Computed values

At the HSE level, Ag5SbS4 (space group Cmc21) (on the r2SCAN structure) shows a computed band gap of 1.57 eV. When Ag5SbS4 (Cmc21) is measured, the band gap is 1.6 eV (stephanite).
According to r2SCAN+D3, ZnCo2O4 (space group Fd-3m) (remark: the highest polar mode's) has a TO(Γ) frequency of 672 cm^-1.
At the vdW-DF2 level, α-Fe2O3 (space group R-3c) shows a volume per atom of 10.6 Å^3/atom. Measurements on Fe2O3 (R-3c) find a volume of 10.09 Å³/atom (diffraction).
At the G0W0@PBE level, ZrGeTe4 (space group Cmc21) (geometry from r2SCAN plus rVV10 nonlocal correlation) shows a computed smallest direct band-gap energy E_g,dir of 0.72 eV.